DFT results

Q: What does PBEsol give for WZrBaO₆ [P312]?
A: The average volume per atom is 15.6 Å3/atom.

Q: What does rVV10 give for Tl₄O₄ClFI₂ [Fmm2]?
A: The average volume per atom is 23.3 Å3/atom.

Q: What does rMS-RPBEl give for Mn3Cu [Pm-3m] (remark: doubtful: the run may have ended in a false, metastable or unconverged electronic or spin state)?
A: The average volume per atom is 10.8 Å3/atom.

Q: What does vdW-DF give for AuNaSe₂ [C2/m] (remark: doubtful: it relaxed to a cell whose proportions differ from the given one's by over 8%)?
A: The average volume per atom is 28.6 Å3/atom.
Measurements on AuNaSe2 (P21/c) find a volume of 23.74 Å³/atom (diffraction).